rhombohedral HfMoCSi [R3m]
functional: LDA
density of states within about 0.2 eV of the Fermi energy: 0.362 states/eV per atom
⟨vF⟩: 3.346 10⁵ m/s

tetragonal CaSe2 (calcium selenide) [I4/mmm]
functional: r2SCAN+rVV10
minimum optical phonon frequency ω_min at the Γ point (imaginary modes negative): 24.08 cm⁻¹

trigonal InGa3Se3S [P3m1], (0001) in-plane biaxial strain of -1%
functional: LDA
direction-averaged hole mass mh (harmonic mean): 0.254 m_e

costibite CoSbS [Pmn2_1], -3% (100) biaxial strain, out-of-plane dimension fixed
functional: PBEsol
remark: doubtful
density of states within about 0.2 eV of the Fermi energy: 0.107 states/eV per atom

trigonal Pb6SeS2Te3 [P31m]
functional: PBE
formation enthalpy: -0.35 eV per atom

cubic Cs2AgBiBr6 (cesium silver bismuth bromide) [Fm-3m], -2.4% (001) biaxial strain, out-of-plane dimension fixed
functional: PBEsol
nearest-neighbor distance averaged over all atoms: 2.936 Å
smallest first-neighbour distance of cesium: 3.861 Å
longest Cs–neighbour distance in the first coordination sphere: 3.909 Å

4H-SiC, (0001) in-plane biaxial strain of -1.6%
functional: GW (G0W0 from PBE)
theoretical energy band gap: 2.94 eV
lab value: unstrained SiC (4H, P63mc): band gap 3.26 eV (below 5 K)

hexagonal Zr2TaNbN4 (zirconium tantalum niobium nitride) [P-6m2]
functional: PBEsol
elastic modulus C33: 598.6 GPa
elastic modulus C44: 146.4 GPa

trigonal InGaSb2 (indium gallium antimonide) [P3m1], at 6 GPa
functional: PET-MAD-S 1.6 (machine-learned potential)
mean atomic volume: 28.7 Å^3/atom

orthorhombic Ge3Si5 [Pmm2], (001) in-plane biaxial strain of +3%
functional: PBEsol
remark: without LO-TO splitting
ω_max(Γ): 459 cm⁻¹

In5Al3N8 [P3m1], on the lattice of Ga5Al3N8
functional: r2SCAN
theoretical minimum direct band gap: 1.353 eV

anatase (TiO2)
functional: PBE+U
theoretical minimum direct band gap: 2.990 eV
lab value: smallest direct gap 3.5 eV (anatase)

RuPtO4 [Cmmm], +1% uniaxial strain along [010]
functional: PBEsol
length of lattice vector a: 6.364 Å
lattice parameter b: 6.429 Å
c-axis lattice parameter: 3.122 Å
mass per unit volume: 9.362 g/cc
nearest-neighbor distance averaged over all atoms: 1.957 Å
smallest first-neighbour distance of platinum: 2.001 Å

cubic GeTiO3
functional: SevenNet-0 (machine-learned potential)
Voigt–Reuss–Hill shear modulus: 89.03 GPa
aggregate Young's modulus Y (VRH): 233.6 GPa
elastic modulus C11: 360.3 GPa
elastic modulus C12: 130.7 GPa
elastic modulus C44: 75.03 GPa
Poisson's ratio νH in the Hill approximation: 0.312

tetragonal Cd2SSe [P-4m2]
functional: HSE06@PBE
theoretical energy band gap: 1.63 eV

monoclinic Na4RuIrO6 (sodium ruthenium iridium oxide) [C2]
functional: PBE0@PBE
theoretical energy band gap: 1.58 eV

tetragonal Ta2O5 (tantalum oxide) [I4/mmm]
functional: HSE06@PBE
theoretical energy band gap: 3.47 eV
lab value: Ta2O5 (phase not stated): band gap 3.9 eV

monoclinic PdNiGeSi [Pm], uniaxial [100] strain of +2.4%
functional: MACE-MPA-0 (machine-learned potential)
mean atomic volume: 14.2 Å^3/atom

FePtNi6 [Pmm2]
functional: PET-OMat-S (machine-learned potential)
compression modulus: 190 GPa

trigonal Cs2RbPb3I9 (cesium rubidium lead iodide) [P-3m1]
functional: PET-OMAD-S (machine-learned potential)
remark: without LO-TO splitting
ω_max(Γ): 125 cm⁻¹

hexagonal La5Pb3Cl (lanthanum lead chloride) [P6_3/mcm]
functional: PBEsol
mean atomic volume: 30.3 Å^3/atom

tetragonal Cs2LiSbBr6 [P4/mmm]
functional: SevenNet-0 (machine-learned potential)
Voigt–Reuss–Hill shear modulus: 7.63 GPa
aggregate Young's modulus Y (VRH): 19.97 GPa
elastic modulus C11: 41.65 GPa
elastic modulus C12: 13.30 GPa
elastic modulus C13: 10.25 GPa
elastic modulus C33: 18.81 GPa

cubic Cd3SnTe4 (cadmium tin telluride) [Pm-3m]
functional: PBEsol
density of states within about 0.2 eV of the Fermi energy: 0.210 states/eV per atom

trigonal C7Sn [P3m1]
functional: PET-OMat-S (machine-learned potential)
remark: doubtful: the cell is unstable against strain in DFT
elastic modulus C11: 651.2 GPa
elastic modulus C12: 128.5 GPa
elastic modulus C13: 26.61 GPa
elastic modulus C33: 155.9 GPa
elastic modulus C44: -127.0 GPa

hexagonal LaKO2 (lanthanum potassium oxide) [P6_3/mmc], at 1.5 GPa
functional: PBEsol
mean atomic volume: 21.4 Å^3/atom
lab value: LaKO2 (R-3m) at ambient pressure: volume 18.49 Å³/atom (diffraction)

tetragonal Pb2TiTaO6 (lead titanium tantalum oxide) [P4/mmm], +1.6% strain along [110], no Poisson relaxation
functional: SCAN
remark: doubtful
total magnetic moment per atom: 0.07 μ_B/atom

BaPbTi2O6 [Amm2], +1.6% uniaxial strain along [001], other dimensions held
functional: PBEsol
strain energy Es: 1.399 meV atom⁻¹
σ (uniaxial, tension positive): 2.595 GPa

monoclinic ScAgCl4 (scandium silver chloride) [P2/m]
functional: PET-OMat-S+D3(BJ) (machine-learned potential)
Voigt–Reuss–Hill shear modulus: 6.25 GPa
aggregate Young's modulus Y (VRH): 16.48 GPa
Poisson's ratio νH in the Hill approximation: 0.320

trigonal VReS3Se [P3m1], fixed SnReS3Se cell
functional: PBE+D3(BJ)
nearest-neighbor distance averaged over all atoms: 2.449 Å
average distance from the V site to its 6 nearest neighbors: 2.460 Å

orthorhombic SiGe [Pmma]
functional: AM05
mean atomic volume: 21.3 Å^3/atom

Nowotny–Juza LiZnP, +2.25% strain along [110], no Poisson relaxation
functional: WC
direction-averaged hole mass mh (harmonic mean): 0.217 m_e

rhombohedral ScIn2GaO6 (scandium indium gallium oxide) [R3], (0001) in-plane biaxial strain of +0.75%
functional: PBE
average electron effective mass: 0.27 m_e